Simulation summary

crystal  space group  case  lab value  theory  mean atomic volume [Å3/atom]
SrRu2B2  Fddd, No. 70  -  -  DFT (r2SCAN)  15.2
eta-carbide-type Zr4Rh2O  -  -  -  DFT (r2SCAN)  17.1
Cr2UO6  P-31m, No. 162  -  volume 11.07 Å³/atom (diffraction)  DFT (r2SCAN)  11.1
KCaI3  Cmcm, No. 63  -  -  DFT (r2SCAN)  40.7
Y8Sc18GaN27  P3m1, No. 156  -  -  hybrid DFT (HSE06)  12.2
Ti5Ga2C3  R-3m  -  -  DFT (r2SCAN)  12.9
AgCuGa2O4  P-6m2, No. 187  -  -  DFT (r2SCAN)  11.5
Zr3InN  Pm-3m  -  -  r2SCAN+rVV10  18.2
SrCu2GeS4  I-42m, No. 121  -  SrCu2GeS4 (P32): volume 20.81 Å³/atom (diffraction)  hybrid DFT (HSE06)  20.7
InSb3S6  Cmc21, No. 36  spin-restricted  -  HSE06+D3  24.4
ilmenite NaSbO3  R-3  -  volume 12.92 Å³/atom (diffraction)  DFT (r2SCAN)  13.0
Ni(OH)F  R3m, No. 160  -  -  r2SCAN+U+rVV10  9.6
CoAl2  Fm-3m, No. 225  -  -  DFT (r2SCAN)  14.7
ThSbSe  P4/nmm  -  -  DFT (r2SCAN)  26.9
HfTa3C2  P-3m1  -  -  DFT (r2SCAN)  14.2
Bi2GeSe4  R3m, No. 160  -  -  r2SCAN+rVV10  27.3
BaGdO3  R-3c, No. 167  -  -  hybrid DFT (HSE06)  16.8
ZrBeB  P63/mmc  -  -  DFT (r2SCAN)  11.7
MgAg3In3  R-3, No. 148  -  -  DFT (r2SCAN)  22.2
AgBrF5  P-1, No. 2  -  -  r2SCAN+D4  15.8
Mo4(P4O13)(PO4)(P2O7)  P-1, No. 2  -  -  r2SCAN+U  13.5
Zr2Ni2As3  C2/m  -  -  DFT (r2SCAN)  16.7
Ti5OsNb18O36  P3  -  -  r2SCAN+U  13.1
AgAsSe3F6  C2/m, No. 12  -  volume 17.28 Å³/atom (173 K, diffraction)  r2SCAN+rVV10  16.7